First-principles data

Formula; Space group; Case; expt.; Method; Calculated direct band gap [eV]
orthorhombic bismuth metasilicate; Cmc2₁; (100) in-plane biaxial strain of -1.5%; -; MVS; 3.715
AlMgIrTi; F4̄3m; lattice parameters set to TiIrZnAl values; -; GGA-PBEsol; 1.376
Al₃GaN₄; R3m; lattice parameters set to InAl₃N₄ values; Al0.75Ga0.25N (alloy, wurtzite, P63mc): band gap 5.25 eV (film, 300 K, deep-UV photoluminescence); GGA-PBEsol; 2.436
CdNaP; P4/nmm; -; -; LC-ωPBE; 5.592
RbKZn2As2; P-3m1; -; -; HSE06 hybrid DFT; 1.023
Sr₃SeTe₂; P3̄m1; -; -; optB88-vdW; 2.361
In₂CdGeN₄; I4̄2m; -; -; HSEsol; 1.266
Cs₂GeCl₅I; I4mm; (110) in-plane biaxial strain of -0.75%; -; r2SCAN meta-GGA; 1.446
AlIn₂As₂Sb; I4̄m2; pressure: 6 GPa; -; WC; 0.334
Te2As2S; R-3m; at 4 GPa; -; HSE06+D3(BJ); 0.659
Ga₃InP₂Sb₂; P4̄m2; -; -; HSE12; 0.924
t-hafnium(IV) oxide; -; (110) in-plane biaxial strain of +3%; unstrained HfO2 (phase not stated): smallest direct gap 5.9 eV; WC; 4.529